At the WC level, RhMnAs (P-62m) shows a density of states within about 0.4 eV of the Fermi level of 0.526 states/eV per atom, a spin polarisation near the Fermi level of -53.79 % and a largest spin moment on one atom of 3.312 μB. Experiment gives it an ordered moment of 3.55 μB (hexagonal Fe2P-type, for Mn, 6 K, neutron diffraction).